First-principles data

monoclinic InPS in #11 was studied in r2SCAN (remark: without LO-TO splitting), where its ω_max(Γ) equals 391 cm-1.

hexagonal MoP (+3% biaxial strain in the (11-20) plane) was studied in PBEsol (remark: without LO-TO splitting), where its ω_max(Γ) equals 386 cm-1. Experimentally, unstrained MoP (P-6m2) has a highest zone-centre phonon of 409 cm⁻¹ (single crystal, Raman at room temperature).

Within SevenNet-l3i5 (machine-learned potential), Cs2CuPbF6 in Fm-3m (remark: without LO-TO splitting) is found to have an ω_max(Γ) of 387 cm-1.

Within MACE-MPA-0 (machine-learned potential), hexagonal LuNiZn₄ in #187 (remark: without LO-TO splitting) is found to have an ω_max(Γ) of 267 cm-1.

Within r2SCAN, rock-salt InP (+1% biaxial strain in the (110) plane, other dimensions held) (remark: without LO-TO splitting) is found to have an ω_max(Γ) of 151 cm-1. As measured, InP (F-43m) has a highest zone-centre phonon of 304 cm⁻¹ (at room temperature, by Raman scattering, on a single crystal).

orthorhombic InGaAl₂Sb₄ in #38 was studied in PET-MAD-S 1.6 (machine-learned potential) (remark: without LO-TO splitting), where its ω_max(Γ) equals 313 cm-1.

Within PBEsol, tetragonal Ir₅Au in #123 (remark: without LO-TO splitting) is found to have an ω_max(Γ) of 202 cm-1.

rhombohedral PtAgCu₃ in #160 (on the lattice of NiAgCu3) was studied in PBEsol (remark: without LO-TO splitting), where its ω_max(Γ) equals 301 cm-1.

Within MACE-MPA-0 (machine-learned potential), trigonal SrSn₂Te₃ in #164 (remark: without LO-TO splitting) is found to have an ω_max(Γ) of 143 cm-1.

trigonal Ge₂SSeTe₂ in #156 was studied in r2SCAN+D3(BJ) (remark: without LO-TO splitting), where its ω_max(Γ) equals 339 cm-1.

Within PET-OMat-S (machine-learned potential), tetragonal SnSi₂Ge₃ in #119 (remark: without LO-TO splitting) is found to have an ω_max(Γ) of 371 cm-1.

Within PBEsol, tetragonal W₂SnP in #99 (remark: without LO-TO splitting) is found to have an ω_max(Γ) of 344 cm-1.